Simulation summary

intermetallic BaAgBi (P-6m2)
functional: vdW-DF2
remark: doubtful: it includes the strain energy of another functional's geometry
formation enthalpy: -0.65 eV/atom

intermetallic V2Ir3Zn (P4/mmm)
functional: optB88-vdW
remark: doubtful: it includes the strain energy of another functional's geometry
formation enthalpy: -0.41 eV/atom

Sb4S2SeTe3 (Cm)
functional: GAM
remark: doubtful: it includes the strain energy of another functional's geometry
formation enthalpy: -0.01 eV/atom

ZnPbAsSb (I212121)
functional: HSE06
remark: doubtful: it includes the strain energy of another functional's geometry
formation enthalpy: -0.04 eV/atom

intermetallic BaLa4 (I4/mmm)
functional: PET-OMat-S (machine-learned potential)
formation enthalpy: 0.07 eV/atom

intermetallic Mo5Pt4 (I4/mmm)
functional: LDA
remark: doubtful: it includes the strain energy of another functional's geometry
formation enthalpy: -0.23 eV/atom

AgBaSbSe3 (P2_1/m)
functional: WC
remark: doubtful: it includes the strain energy of another functional's geometry
formation enthalpy: -0.82 eV/atom

tungsten tin sulfide (WSnS4) (Pmmn), sheet, 1 layer
functional: LDA
formation enthalpy: -0.44 eV/atom

BaAuZn2Si (I4mm)
functional: PET-OMat-S (machine-learned potential)
formation enthalpy: -0.40 eV/atom

Ba3SrTa2O9 (P-3m1)
functional: MACE-MPA-0 (machine-learned potential)
formation enthalpy: -3.13 eV/atom

Ti2TaIr (P4/mmm)
functional: r²SCAN
formation enthalpy: -0.55 eV/atom

YZr3C2S2 (P3m1)
functional: GGA-PBEsol
formation enthalpy: -1.44 eV/atom

HZn2BO4 (P2_1)
functional: HSE06
formation enthalpy: -1.80 eV/atom
expt.: formation enthalpy -3030 kJ/mol for Zn4B2H2O8 (powder, solution calorimetry in hydrochloric acid)

intermetallic Ti5WZn2 (I4/mmm)
functional: r2SCAN+SOC
remark: doubtful: it includes the strain energy of another functional's geometry
formation enthalpy: -0.10 eV/atom

yttrium aluminum carbide (YAlC) (Cmcm)
functional: HSE06
remark: doubtful: it includes the strain energy of another functional's geometry
formation enthalpy: -0.51 eV/atom

InSeF (C2/m)
functional: PBEsol+D3(BJ)
remark: doubtful: it includes the strain energy of another functional's geometry
formation enthalpy: -1.32 eV/atom

Ba4Si2Te7S (Pm)
functional: LDA
remark: doubtful: it includes the strain energy of another functional's geometry
formation enthalpy: -1.12 eV/atom

intermetallic Ru4Ir4Ni (I4/mmm)
functional: r²SCAN
formation enthalpy: 0.00 eV/atom

barium silver gold arsenide (Ba2AgAuAs2) (P-6m2)
functional: HSE06
remark: doubtful: it includes the strain energy of another functional's geometry
formation enthalpy: -0.99 eV/atom

rubidium copper iodide (RbCu2I3) (Pnma)
functional: GGA-PBEsol
formation enthalpy: -0.74 eV/atom

intermetallic Li3CeBi2 (P-3m1)
functional: GGA-PBEsol
formation enthalpy: -0.65 eV/atom

ZnCP2 (I-42d)
functional: GGA-PBEsol
formation enthalpy: 0.56 eV/atom

beryllium zinc tin arsenide (BeZnSn2As4) (I-4)
functional: GGA-PBEsol
formation enthalpy: -0.15 eV/atom

MoP (I41md)
functional: r2SCAN+SOC
formation enthalpy: -0.66 eV/atom

Au8Cu (I4/mmm)
functional: r²SCAN
formation enthalpy: -0.01 eV/atom

hafnium zirconium titanium telluride (HfZr2TiTe8) (P2/m), sheet, 1 layer
functional: r2SCAN+SOC
remark: doubtful: it includes the strain energy of another functional's geometry
formation enthalpy: -0.95 eV/atom

dihafnium sulfide (P6_3/mmc)
functional: PET-OMat-S (machine-learned potential)
formation enthalpy: -1.04 eV/atom

intermetallic Co4NiCu2 (R3m)
functional: GGA-PBEsol
formation enthalpy: 0.08 eV/atom

intermetallic Ba8Mg (I4/mmm)
functional: GGA-PBEsol
formation enthalpy: 0.02 eV/atom

intermetallic TaNi5 (C2/m)
functional: GGA-PBEsol
formation enthalpy: -0.25 eV/atom

Ti3Ru3Ni2Al2 (Amm2)
functional: r²SCAN
formation enthalpy: -0.72 eV/atom

barium silver antimonide (BaAg2Sb2) (P4/nmm)
functional: HSE06
remark: doubtful: it includes the strain energy of another functional's geometry
formation enthalpy: -0.59 eV/atom